TmBi2O4Cl (P4/mmm): theory against experiment

Lattice constant c. Calculations give 8.841 Å with GGA-PBEsol. In the lab it is 8.868 Å (diffraction).

Lattice constant a. Calculations give 3.824 Å with GGA-PBEsol. Experiment gives 3.833 Å (diffraction).

Volume. Calculations give 16.39 Å³/atom with optB86b-vdW, 16.94 Å³/atom with SevenNet-l3i5 (machine-learned potential), 16.1 Å³/atom with r²SCAN+rVV10, 16.53 Å³/atom with HSE, 16.16 Å³/atom with GGA-PBEsol and 16.4 Å³/atom with r²SCAN. Experiment gives 16.29 Å³/atom (diffraction).